{"formula": "Ba3Al2O5Cl2", "sg": "I4/mmm", "xc": "DFT (r2SCAN)", "ε_∞ (r2SCAN)": 3.58}
{"formula": "tungsten dinitride", "sg": "P-6m2, No. 187", "xc": "DFT (r2SCAN)", "shear modulus of elasticity [GPa]": 241, "Young's modulus of elasticity [GPa]": 597}
{"formula": "SrCdGe", "sg": "P63/mmc, No. 194", "case": "no spin", "xc": "DFT (r2SCAN)", "cell volume per atom [Å³/atom]": 27.2}
{"formula": "sodium iodide", "sg": "F-43m, No. 216", "xc": "DFT (PBE)", "cell volume per atom [Å³/atom]": 46.0, "measured": "NaI (Fm-3m): volume 33.90 Å³/atom (diffraction)"}
{"formula": "RbAuSeS", "sg": "Cmmm", "xc": "r2SCAN+rVV10", "mass per unit volume [g/cc]": 5.96, "E_hull (compound itself excluded from the hull) [meV atom⁻¹]": 5, "cohesive energy E_c [eV per atom]": 3.29}
{"formula": "L10 NiCu", "xc": "DFT (r2SCAN)", "bulk modulus B_0 [GPa]": 194}
{"formula": "Yb2InSi2", "sg": "P4/mbm, No. 127", "xc": "DFT (r2SCAN)", "cell volume per atom [Å³/atom]": 21.5}
{"formula": "LaGdCo2O6", "sg": "Pmn21, No. 31", "xc": "DFT (r2SCAN)", "net magnetic moment μ [μ_B/atom]": 0.70}
{"formula": "TlLaHf2S6", "sg": "C2/m", "xc": "DFT (r2SCAN)", "bulk modulus B_0 [GPa]": 27}
{"formula": "lithium manganese orthosilicate", "sg": "Pmn21, No. 31", "case": "double counting: following, kelvin: 600", "xc": "PBEsol+DMFT at 600 K, paramagnetic", "paramagnetic DFT+DMFT gap [eV]": 5.1, "largest long-lived local moment of the paramagnet along a single axis from dynamical mean-field theory [Bohr magnetons]": 4.8, "largest DMFT instantaneous on-site magnetic moment (z component) [Bohr magnetons]": 4.86}
{"formula": "CaLu2S4", "sg": "Pnma", "xc": "DFT (r2SCAN)", "mass per unit volume [g/cc]": 5.45, "E_hull (compound itself excluded from the hull) [meV atom⁻¹]": -12, "cohesive energy E_c [eV per atom]": 5.60, "measured": "density 5.43 g/cm³ (Yb3S4 type, X-ray density, X-ray diffraction)"}
{"formula": "FeAu3Cl6", "sg": "P312", "xc": "r2SCAN+U+rVV10", "cell volume per atom [Å³/atom]": 22.7}